GGA-PBEsol predicts that Li4SiGeO6 [Cm] (under uniaxial strain of +1.2% in the [001] direction) has a volume of 10.3 Å³ per atom.
r2SCAN+rVV10 predicts that W2Ti2S3Se5 [P3m1] has a density of states within about 0.4 eV of the Fermi level of 0.205 states/eV per atom.
GGA-PBEsol predicts that CsCl-type ScPt (remark: without LO-TO splitting) has a highest zone-center phonon frequency of 169 cm⁻¹.
r2SCAN meta-GGA predicts that Cd2HgSTe2 [Imm2] (under uniaxial strain of -0.8% in the [001] direction) has a calculated smallest direct gap of 0.492 eV.
rigid-ion Morse (force field) gives ZrO2 [P42/nmc] (at 6 GPa) (remark: doubtful: this method may have relaxed the cell to another structure than the given one) a volume of 10.8 Å³ per atom. In experiments on ZrO2 (P42/nmc) at ambient pressure, the volume is 11.13 Å³/atom (diffraction).
r2SCAN meta-GGA predicts that RuIrO4 [Cmmm] (biaxial ε∥ = -2.25%, (100) plane) has a longest distance from Ru to its first shell of neighbours of 1.952 Å and a strain normal to the (100) plane of 1.320 %.
r2SCAN meta-GGA predicts that LaBiAl2O6 [P-3m1] has a hole mass (harmonic mean over directions) of 1.999 m_e.
GGA-PBE gives Ga2PBi [R3m] (under uniaxial strain of -3% in the [0001] direction) a density of states within about 0.2 eV of the Fermi level of 0.141 states/eV per atom, an energy relative to the unstrained cell of 6.559 meV/atom and a uniaxial stress, positive in tension of -2.585 GPa.
GGA-PBE gives Pr2Mn5Si4 [Fmmm] a lattice constant a of 5.568 Å, a lattice constant b of 9.606 Å and a lattice constant c of 13.57 Å.
HSE06@PBE gives K2S2O4ClF [Pm] (-3% uniaxial strain along [100]) a calculated band gap of 2.57 eV.
GGA-PBEsol predicts that ordered AlP0.5As0.5 [R3m] (biaxial ε∥ = +3%, (0001) plane) has an energy relative to the unstrained cell of 19.68 meV/atom and a mean in-plane stress, positive in tension of 4.703 GPa.
GLLB-SC predicts that HfSn3O8 [Cmmm] has a hole mass (harmonic mean over directions) of 1.962 m_e.